Cu2InCoSe4 (#121) by DFT-r2SCAN -> formation energy -0.42 eV/atom
Ni3Sn (P63/mmc) by r²SCAN+rVV10 -> formation energy -0.15 eV/atom; vs experiment: formation enthalpy -93.8 kJ/mol, or -0.243 eV/atom (LT, 298 K)
GaAl3P2As2 (Pmm2) by LAK (remark: doubtful: it includes the strain energy of another functional's geometry) -> formation energy -0.62 eV/atom
NaGaP2Se3S3 (#1) by DFT (LDA) (remark: doubtful: it includes the strain energy of another functional's geometry) -> formation energy -0.49 eV/atom
CaRhNi (#74) by DFT-PBEsol -> formation energy -0.32 eV/atom
TiSn2Se6 (#12) by optB88-vdW -> formation energy -0.54 eV/atom
SbAsP6 (#146) by DFT-PBEsol -> formation energy 0.08 eV/atom
Ca2SbPtN2 (#47) by DFT (LDA) -> formation energy -0.83 eV/atom
CuScTe2 (#160) by DFT (LDA) (remark: doubtful: it includes the strain energy of another functional's geometry) -> formation energy -0.51 eV/atom
SrPtSn2Si (I4mm) by DFT-PBEsol -> formation energy -0.66 eV/atom
InAlGa2P4 (Amm2) by PET-OMAD-S (machine-learned potential) -> formation energy -0.37 eV/atom
Sr2ZnSi3 (#8) by DFT-PBEsol -> formation energy -0.35 eV/atom
MgHf3N4 (#221) by DFT (LDA) -> formation energy -2.06 eV/atom
orthorhombic-I zirconium oxide (#61) by DFT-r2SCAN -> formation energy -3.73 eV/atom; vs experiment: ZrO2 (monoclinic, P21/c): formation enthalpy -259 kcal/mol (298 K)
Ca3Zn3BiSb2H3 (#146) by LAK (remark: doubtful: it includes the strain energy of another functional's geometry) -> formation energy -0.51 eV/atom
LaMg6Al2 (P4/mmm) by AM05 -> formation energy -0.12 eV/atom
BaAuGe3 (I4mm) by MACE-MPA-0 (machine-learned potential) -> formation energy -0.45 eV/atom
MgCu2Ga (Fm-3m) by DFT-PBEsol -> formation energy -0.15 eV/atom
Pd3AlGa2O6 (#12) by optB88-vdW -> formation energy -1.70 eV/atom
CdIn2Te2Se2 (#5) by PET-OMat-S (machine-learned potential) -> formation energy -0.48 eV/atom
Sr2HfZrO6 (#6) by DFT-PBEsol -> formation energy -3.26 eV/atom
zincblende boron monophosphide (#216) by DFT-r2SCAN -> formation energy -0.49 eV/atom; vs experiment: formation enthalpy -115.5 kJ/mol (298 K, fluorine combustion calorimetry)
Ti5MoCo4 (#123) by MACE-MPA-0 (machine-learned potential) -> formation energy -0.33 eV/atom
InGaSc4N6 (#8) by DFT-PBEsol -> formation energy -1.28 eV/atom